According to HSE06 hybrid DFT, CaNi4S8 [R-3m] has a ΔHf of -0.51 eV per atom. At the r2SCAN meta-GGA level, Cu3AsSe4 [P-43m] shows a ΔHf of -0.19 eV per atom. Experimentally, Cu3AsSe4 (I-42m) has a formation enthalpy of -146.3 kJ/mol, or -0.1895 eV/atom (powder, 298 K, EMF).